First-principles data

* ZnAs2O4 [P42/mbc]: r2SCAN atomic volume 14 Å3/atom [observed: ZnAs2O4 (P21/c): volume = 14.33 Å³/atom (diffraction)]
* Ni3Zn2O8 [R-3m]: r²SCAN+U atomic volume 10 Å3/atom
* Ta2TiCO2 [Amm2]: r2SCAN atomic volume 11 Å3/atom
* V2SnI6 [P-31m]: r²SCAN+rVV10 atomic volume 35 Å3/atom
* Co2Y2O7 [Fd-3m]: r2SCAN atomic volume 11 Å3/atom
* CaNi35Zn22Ge6 [Cmmm]: r2SCAN atomic volume 12 Å3/atom
* Pt5Ga3 [Cmmm]: r2SCAN atomic volume 15 Å3/atom [observed: volume = 14.74 Å³/atom (diffraction)]
* K2Ca3Rh9P7 [P-6]: r²SCAN+rVV10 atomic volume 18 Å3/atom
* CoRh3 [Pm-3m]: r2SCAN atomic volume 13 Å3/atom
* Ga4Pt5Y2 [Pnnm]: r2SCAN atomic volume 18 Å3/atom
* V3P2O8 [Cmc21]: r²SCAN+U atomic volume 12 Å3/atom
* Ni11CuB12 [Cm]: r2SCAN atomic volume 8 Å3/atom